Simulation summary

berthierite (FeSb2S4); HSE06+D3 (remark: D3 may have made this false; in its own antiferromagnetic order); magnetic moment 0.00 μ_B/atom
AgAuTe4 (P2/c); optB86b-vdW (remark: without LO-TO splitting); highest-frequency Γ mode without LO–TO splitting 163 1/cm; vs experiment: highest zone-centre phonon 158 cm⁻¹ (300 K, polarized Raman)
Pr3Ga3Ge2O10S3 (P-62c); vdW-DF2; volume 16.9 Å3/atom
gupeiite (triiron silicide); DFT (LDA); bulk modulus 270 GPa